{"formula": "Nb2VW", "sg": "No. 225", "xc": "HSE", "V/N [Å³ per atom]": 16}
{"formula": "CuPt-ordered Ga2PAs", "xc": "TM", "V/N [Å³ per atom]": 21}
{"formula": "TiSn3Se8", "sg": "P2/m", "case": "+3.6% uniaxial strain along [100], other dimensions held", "xc": "HSE06+D3(BJ)", "DOS near E_F (about ±0.4 eV) [states/eV per atom]": 0.122, "strain-induced change in total energy [meV per atom]": 10.74, "uniaxial stress (tension positive) [GPa]": 3.865}
{"formula": "SnPtS2Se2", "sg": "P-6m2", "xc": "optB86b-vdW", "V/N [Å³ per atom]": 22}
{"formula": "CsNaO", "sg": "No. 129", "xc": "GGA-PBEsol", "shear modulus (VRH average) [GPa]": 10.47, "Young's modulus (Voigt–Reuss–Hill average) [GPa]": 26.12, "C11 [GPa]": 66.70, "C12 [GPa]": 2.51, "C13 [GPa]": 11.15}
{"formula": "SrScAgSe3", "sg": "Cmcm", "xc": "r²SCAN", "ε(0)": 27}
{"formula": "Rh3Hg2Sb", "sg": "No. 164", "xc": "r²SCAN", "V/N [Å³ per atom]": 17}
{"formula": "Sc3ZnAl2", "sg": "No. 123", "xc": "HSEsol", "calculated band-gap energy [eV]": 0.0}
{"formula": "Zr3As2O3", "sg": "No. 63", "xc": "r2SCAN+D3(BJ)-ATM", "calculated lowest direct band-gap energy E_dir [eV]": 0.498}
{"formula": "K2WO4", "sg": "I-42m", "xc": "MACE-MPA-0 (machine-learned potential)", "V/N [Å³ per atom]": 27, "measured": "K2WO4 (C2/m): volume 18.36 Å³/atom (diffraction)"}
{"formula": "InGaAlAs3", "sg": "No. 156", "case": "-1.5% strain applied along the [0001] axis", "xc": "PBEsol+D3(BJ)", "V/N [Å³ per atom]": 24}
{"formula": "Mg3ZnSTe3", "sg": "No. 25", "xc": "SCAN", "remark": "doubtful: it includes the strain energy of another functional's geometry", "heat of formation [eV atom⁻¹]": -1.0}
{"formula": "dizirconium silicide", "sg": "No. 140", "case": "(001) biaxial strain, ε = +0.8%", "xc": "SCAN", "calculated band-gap energy [eV]": 0.0, "measured": "unstrained Zr2Si (tetragonal, I4/mcm): band gap 0 eV (metallic, no gap)"}
{"formula": "In4AlPAs4", "sg": "R3m", "xc": "PBEsol0", "calculated band-gap energy [eV]": 1.6}
{"formula": "CoNi5", "sg": "No. 123", "case": "+1.6% strain applied along the [110] axis", "xc": "LDA", "total magnetic moment per atom [μB/atom]": 0.8}
{"formula": "V2PdAsS4", "sg": "No. 164", "xc": "PET-MAD-S 1.6 (machine-learned potential)", "heat of formation [eV atom⁻¹]": -0.8}
{"formula": "LuSc3S4F4", "sg": "No. 107", "case": "(110) biaxial strain, ε = +0.75%", "xc": "SevenNet-0+D3(BJ) (machine-learned potential)", "strain-induced change in total energy [meV per atom]": 0.814, "average of the two in-plane principal stresses (tension taken as positive) [GPa]": 1.217}
{"formula": "strontium metatantalate", "sg": "No. 12", "xc": "r²SCAN", "heat of formation [eV atom⁻¹]": -3.2}
{"formula": "rhombohedral BiFeO3", "sg": "R3c", "case": "-2% biaxial strain in the (0001) plane", "xc": "r²SCAN", "maximum local spin moment [μ_B]": 3.862, "strain-induced change in total energy [meV per atom]": 10.18, "average of the two in-plane principal stresses (tension taken as positive) [GPa]": -6.773, "measured": "unstrained BiFeO3 (rhombohedrally distorted perovskite, R3c): ordered moment 4.11 μB (single crystal, for Fe)"}
{"formula": "GdYIr3Ga", "sg": "No. 160", "xc": "HSE", "DOS near E_F (about ±0.4 eV) [states/eV per atom]": 0.415, "spin polarization around the Fermi energy [%]": 4.39, "maximum local spin moment [μ_B]": 7.101, "alloy formation enthalpy from the R-3m parent compounds Y2Ir3Ga and Gd2Ir3Ga [meV per atom]": 1.496}
{"formula": "SrCaNI", "sg": "No. 187", "xc": "GLLB-SC", "calculated lowest direct band-gap energy E_dir [eV]": 4.388}
{"formula": "InAl2B2N5", "sg": "No. 44", "xc": "optPBE-vdW", "m_e* [mₑ]": 0.45}
{"formula": "MnPt2", "sg": "Immm", "xc": "HSE", "remark": "not the ground state", "calculated band-gap energy [eV]": 0.0}
{"formula": "Zr2GeN", "sg": "No. 194", "xc": "PET-OMat-S (machine-learned potential)", "shear modulus (VRH average) [GPa]": 69.42, "Young's modulus (Voigt–Reuss–Hill average) [GPa]": 180.7, "C11 [GPa]": 219.2, "C12 [GPa]": 108.6, "C13 [GPa]": 121.5, "C33 [GPa]": 227.2}
{"formula": "Be4IrIn", "sg": "No. 216", "xc": "SevenNet-0+D3(BJ) (machine-learned potential)", "heat of formation [eV atom⁻¹]": -0.2}
{"formula": "CaAlInO4", "sg": "P21/m", "xc": "GGA-PBEsol", "ε(0)": 13}
{"formula": "AgAl7", "sg": "No. 123", "xc": "HSE", "remark": "doubtful", "DOS near E_F (about ±0.2 eV) [states/eV per atom]": 0.311}
{"formula": "Ga2AlAsSeS2", "sg": "No. 8", "xc": "HSE", "highest phonon frequency at q = 0 for the cell used in the calculation [1/cm]": 437.3, "alloy formation enthalpy from the Cm parent compounds Ga2AlAsSe3 and Ga2AlAsS3 [meV per atom]": 12.23}
{"formula": "MoNiAu2", "sg": "No. 99", "xc": "PET-OMat-S (machine-learned potential)", "shear modulus (VRH average) [GPa]": 39.38, "Young's modulus (Voigt–Reuss–Hill average) [GPa]": 109.5, "C11 [GPa]": 265.8, "C12 [GPa]": 115.2, "C13 [GPa]": 137.6, "C33 [GPa]": 189.0}
{"formula": "LaCo2PtAl2", "sg": "No. 66", "xc": "OFR2", "heat of formation [eV atom⁻¹]": -0.6}
{"formula": "ScRhNiIn", "sg": "F-43m", "xc": "GGA-PBEsol", "calculated band-gap energy [eV]": 0.0}
{"formula": "ZrVW4", "sg": "No. 216", "case": "in the unit cell of ZrNbW4", "xc": "GGA-PBEsol", "DOS near E_F (about ±0.2 eV) [states/eV per atom]": 0.664, "unscreened plasma energy averaged over polarisation directions [eV]": 4.416, "product of resistivity and electron mean free path, averaged over directions [10⁻¹⁶ Ω m²]": 12.87}